Calculated properties

Crystal; Space group; Case; Method; Remark; Result; expt.
InGa2AlAs4; Pmm2; biaxially strained by +2.4% in the (100) plane; LDA; without LO-TO splitting; top zone-centre optical mode 361 cm-1; -
Cs5NaH4F2; Cmmm; -; PBEsol; -; "directional harmonic mean hole mass ⟨1/mh*⟩⁻¹ 0.785 m_e; shear modulus (VRH average) 6.93 GPa; Young's modulus E in the Hill approximation 17.20 GPa; highest phonon frequency at q = 0 for the cell used in the calculation 700.0 cm-1; Poisson's ratio from the Hill-averaged bulk and shear moduli 0.240; vL (polycrystal) 2.337 km s⁻¹"; -
ZrSiC2; P3m1; pressure: 2.5 GPa; r2SCAN; -; atomic volume 13.2 A^3/atom; -
Sc4Se3SCl4; Fmm2; -; r²SCAN+rVV10; doubtful; directional harmonic mean hole mass ⟨1/mh*⟩⁻¹ 0.606 m_e; -
RbKPtF6; P312; -; HSE06; -; atomic volume 20.9 A^3/atom; -
Mn5Mo; C2/m; -; PET-OMat-S (machine-learned potential); -; frequency of the lowest Γ-point optical mode (negative values denote imaginary frequencies) 79.88 cm-1; -
Hf2Zn2Sn; Cmmm; -; HSE06; -; frequency of the lowest Γ-point optical mode (negative values denote imaginary frequencies) 80.89 cm-1; -
Hf2SnSSe5; Cm; -; LDA; doubtful: it includes the strain energy of another functional's geometry; formation energy -0.98 eV/atom; -
TaNbCo6; Fm-3m; biaxially strained by +1% in the (110) plane; PBEsol; -; ρ(300 K) 12.0 uOhm cm; -
TiO2; Fd-3m; -; GW (G0W0 from r²SCAN); -; calculated Eg 5.76 eV; TiO2 (phase not stated): band gap 3.2 eV
NaLi2Zr3Rh3Sn3; Imm2; pressure: 3 GPa; HSE06; -; calculated Eg 1.78 eV; -
FrNa2AsSe4; I-42m; -; PBEsol; -; K0 19 GPa; -
TaWMo2S8; P3m1; +1.5% biaxial strain in the (0001) plane, other dimensions held; LDA; -; density of electronic states g(E) within roughly 0.4 eV on either side of the Fermi level 0.187 states/eV per atom; -
Cs2PuBr3Cl3; P1; -; HSE06+SOC; -; magnetization M 0.40 μ_B/atom; -
TiGeO4; I-4m2; +1.2% biaxial strain in the (001) plane; PBEsol; -; atomic volume 11.2 A^3/atom; -
Ba2SbBr; P4/mmm; -; PBEsol; -; K0 28 GPa; -
MgTiCuPt; I-4m2; with the lattice vectors of MgTiIrPt; HISS; -; calculated Eg 0.00 eV; -
GaAl3PAs3; Amm2; biaxially strained by -3% in the (001) plane; PBEsol; -; atomic volume 21.5 A^3/atom; -
Li2CaMgBr4Cl2; P1; -; PBEsol; without LO-TO splitting; top zone-centre optical mode 296 cm-1; -
ScInN2; C2/m; uniaxial [001] strain of +1.2%; r2SCAN; -; atomic volume 12.2 A^3/atom; -
Al3Ge; Pm-3m; -; PBEsol+D3(BJ); without LO-TO splitting; top zone-centre optical mode 309 cm-1; -
Mo4Cr; I4/m; -; PBEsol; without LO-TO splitting; top zone-centre optical mode 275 cm-1; -
defect chalcopyrite CdGa2S4; -; -; PBEsol; -; atomic volume 22.2 A^3/atom; volume 22.37 Å³/atom (diffraction)
Ca2Se3; I4_1md; -; r2SCAN; -; "density 4.223 g/cm^3; avg. NN distance rNN 2.738 angstrom; unit cell dimension a 5.745 angstrom; length of lattice vector c 15.11 angstrom; average distance from the Ca site to its first coordination shell 3.231 angstrom"; -